Calculated properties

At the DFT-PBE level, CdO (cadmium oxide) in Fm-3m, #225 (on the lattice of CaO) shows an isotropic shear modulus μ (Hill approximation) of 39.61 GPa, a polycrystalline Young's modulus (Hill) of 105.7 GPa, an elastic constant C11 of 147.6 GPa, an elastic constant C12 of 86.10 GPa, an elastic constant C44 of 46.94 GPa and a ν_H of 0.335.

At the PET-OMat-S (machine-learned potential) level, CoNi3GeSi in P3m1 shows an isotropic shear modulus μ (Hill approximation) of 55.96 GPa, a polycrystalline Young's modulus (Hill) of 153.3 GPa, an elastic constant C11 of 313.5 GPa, an elastic constant C12 of 212.0 GPa, an elastic constant C13 of 104.9 GPa and an elastic constant C33 of 310.4 GPa.

At the PET-MAD-S 1.6 (machine-learned potential) level, α-Zr in P63/mmc shows an isotropic shear modulus μ (Hill approximation) of 31.86 GPa, a polycrystalline Young's modulus (Hill) of 84.68 GPa, an elastic constant C11 of 133.8 GPa, an elastic constant C12 of 67.31 GPa, an elastic constant C13 of 46.04 GPa and an elastic constant C33 of 156.3 GPa. In experiments on it, the shear modulus is 34.5 GPa (hcp), the Young's modulus is 99.284 GPa, the C11 is 143.4 GPa (single crystal, ultrasonic), the C12 is 72.8 GPa (hcp, single crystal, 298 K), the C13 is 65.3 GPa (single crystal, ultrasonic) and the C33 is 164.9 GPa (α, hcp, single crystal, 292.85 K, adiabatic).

According to MACE-MPA-0 (machine-learned potential), YScN2 in P3m1, #156 has an isotropic shear modulus μ (Hill approximation) of 141.6 GPa, a polycrystalline Young's modulus (Hill) of 338.6 GPa, an elastic constant C11 of 373.4 GPa, an elastic constant C12 of 94.27 GPa, an elastic constant C13 of 87.07 GPa and an elastic constant C33 of 385.6 GPa.

According to SevenNet-l3i5 (machine-learned potential), ZrGeO4 in P21/m has an isotropic shear modulus μ (Hill approximation) of 42.94 GPa, a polycrystalline Young's modulus (Hill) of 111.0 GPa, a ν_H of 0.293, a polycrystalline longitudinal sound velocity of 5.277 km s⁻¹, a transverse elastic wave velocity in the polycrystal of 2.856 km s⁻¹ and a Debye temperature from elastic constants of 414.7 K.

At the PET-MAD-S 1.6 (machine-learned potential) level, InB2AsSb2 in I-4m2, #119 shows an isotropic shear modulus μ (Hill approximation) of 15.35 GPa, a polycrystalline Young's modulus (Hill) of 41.77 GPa, an elastic constant C11 of 122.3 GPa, an elastic constant C12 of 15.75 GPa, an elastic constant C13 of 27.31 GPa and an elastic constant C33 of 71.90 GPa.

According to optB86b-vdW, gallium antimonide-I has an isotropic shear modulus μ (Hill approximation) of 28.77 GPa, a polycrystalline Young's modulus (Hill) of 72.00 GPa, an elastic constant C11 of 75.11 GPa, an elastic constant C12 of 34.78 GPa, an elastic constant C44 of 36.52 GPa and a ν_H of 0.251. As measured, it has a shear modulus of 34.2 GPa (isotropic average of measured elastic constants), a Young's modulus of 88 GPa (zincblende, isotropic polycrystal average), a C11 of 88.5 GPa (ZnS type, single crystal, adiabatic), a C12 of 40.33 GPa (single crystal, 293 K, ultrasonic), a C44 of 43.3 GPa (cubic, 298 K) and a Poisson's ratio of 0.31 (zincblende).

According to Stillinger-Weber (force field), Hg4SSeTe2 in R3m, #160 has an isotropic shear modulus μ (Hill approximation) of 16.22 GPa, a polycrystalline Young's modulus (Hill) of 43.81 GPa, an elastic constant C11 of 70.94 GPa, an elastic constant C12 of 37.92 GPa, an elastic constant C13 of 35.86 GPa and an elastic constant C33 of 77.35 GPa.

At the MACE-MPA-0+D3(BJ) (machine-learned potential) level, Ga4Al2P3Sb3 in Pmm2, #25 shows an isotropic shear modulus μ (Hill approximation) of 33.99 GPa, a polycrystalline Young's modulus (Hill) of 87.90 GPa, a total energy with respect to the P-4m2 configuration with 44% unlike-atom pairs of -0.015 meV/atom, a ν_H of 0.293, a H_V (empirical estimate) of 5.132 GPa and a polycrystalline longitudinal sound velocity of 5.049 km s⁻¹.

At the DFT-PBEsol level, KLiS in P63/mmc shows an isotropic shear modulus μ (Hill approximation) of 20.96 GPa, a polycrystalline Young's modulus (Hill) of 50.80 GPa, an elastic constant C11 of 68.55 GPa, an elastic constant C12 of 18.62 GPa and an elastic constant C13 of 15.49 GPa.

According to PET-OMat-S+D3(BJ) (machine-learned potential), MoSeTe in P6_3mc, #186 has an isotropic shear modulus μ (Hill approximation) of 38.87 GPa, a polycrystalline Young's modulus (Hill) of 94.51 GPa, an elastic constant C11 of 162.2 GPa, an elastic constant C12 of 33.69 GPa, an elastic constant C13 of 16.72 GPa and an elastic constant C33 of 76.87 GPa.

According to PET-OMAD-S (machine-learned potential), Ba3Lu2S6 in I4/mmm, #139 has an isotropic shear modulus μ (Hill approximation) of 13.60 GPa, a polycrystalline Young's modulus (Hill) of 37.37 GPa, an elastic constant C11 of 74.75 GPa, an elastic constant C12 of 50.75 GPa, an elastic constant C13 of 30.06 GPa and an elastic constant C33 of 75.54 GPa.

According to PET-OMat-S (machine-learned potential), YSc2InN4 in I-4m2, #119 has an isotropic shear modulus μ (Hill approximation) of 112.4 GPa, a polycrystalline Young's modulus (Hill) of 275.2 GPa, an elastic constant C11 of 293.6 GPa, an elastic constant C12 of 96.58 GPa, an elastic constant C13 of 104.8 GPa and an elastic constant C33 of 298.2 GPa.

According to PET-OMAD-S (machine-learned potential), BAlAsSb in R3m has an isotropic shear modulus μ (Hill approximation) of 48.10 GPa, a polycrystalline Young's modulus (Hill) of 120.1 GPa, an elastic constant C11 of 148.1 GPa, an elastic constant C12 of 45.81 GPa, an elastic constant C13 of 37.23 GPa and an elastic constant C33 of 181.7 GPa.

According to PET-OMAD-S (machine-learned potential), In2Ga2N3As in Pm, #6 has an isotropic shear modulus μ (Hill approximation) of 41.19 GPa, a polycrystalline Young's modulus (Hill) of 110.2 GPa, a ν_H of 0.337, a H_V (empirical estimate) of 6.219 GPa, a polycrystalline longitudinal sound velocity of 5.137 km s⁻¹ and a transverse elastic wave velocity in the polycrystal of 2.545 km s⁻¹.

According to PET-OMat-S (machine-learned potential), GdLaPt4 in F-43m, #216 has an isotropic shear modulus μ (Hill approximation) of 54.07 GPa, a polycrystalline Young's modulus (Hill) of 144.3 GPa, an elastic constant C11 of 201.2 GPa, an elastic constant C12 of 117.0 GPa and an elastic constant C44 of 63.90 GPa.